Calculated properties

monoclinic TaLiSiO5 (P2_1/c) | r²SCAN | bulk modulus K 135 GPa
triclinic MoZr2O6 (P-1) | r²SCAN+U | bulk modulus K 229 GPa
rhombohedral ZrLa4ON4 (R-3m), non-spin-polarized | r²SCAN | bulk modulus K 150 GPa
cubic Al4CaSr (F-43m) | r²SCAN | bulk modulus K 56 GPa
ilmenite (TiFeO3) | r²SCAN | bulk modulus K 200 GPa; vs observed: bulk modulus = 177 GPa (high-pressure X-ray diffraction)
tetragonal zircon BiVO4 (I41/amd) | r²SCAN | bulk modulus K 125 GPa; vs observed: BiVO4 (C2/c): bulk modulus = 150 GPa
monoclinic V3Cd2BaKO11 (P2_1/c) | r²SCAN+U | bulk modulus K 43 GPa
tetragonal Nb4KO6 (P4/mmm) | r²SCAN | bulk modulus K 197 GPa
tetragonal InZn2AgSe4 (I-42m) | r²SCAN | bulk modulus K 58 GPa
monoclinic AgRh2Ba6 (C2/m) | r²SCAN+rVV10 | bulk modulus K 13 GPa
rhombohedral ZrCe4O10 (R-3m) | r²SCAN+rVV10 | bulk modulus K 206 GPa
colquiriite-type CrCaLiF6 | r²SCAN+U | bulk modulus K 71 GPa
Ti4GaSn (P-6m2) | r²SCAN+rVV10 | bulk modulus K 123 GPa
orthorhombic PbZrHf2 (Cmcm) | r²SCAN | bulk modulus K 103 GPa
tetragonal AgCu (P4/mmm) | r²SCAN | bulk modulus K 127 GPa
orthorhombic ZnCa2P2 (Cmc2_1) | r²SCAN+rVV10 | bulk modulus K 60 GPa
tetragonal In2Y4O (I4/mmm) | r²SCAN | bulk modulus K 71 GPa
HfRh2 (Cmmm) | r²SCAN | bulk modulus K 216 GPa
monoclinic Pd2Th5 (C2/c) | r²SCAN | bulk modulus K 70 GPa
orthorhombic Co4Y3 (Immm) | r²SCAN | bulk modulus K 85 GPa
Be2InSbN4 (Pmn21) | r²SCAN | bulk modulus K 165 GPa
HfNb2O7 (Pa-3) | r²SCAN | bulk modulus K 53 GPa
tetragonal Al2Ni4Ti3 (I4/mmm) | r²SCAN | bulk modulus K 163 GPa
orthorhombic GaTi4C2 (Cmcm) | r²SCAN+rVV10 | bulk modulus K 182 GPa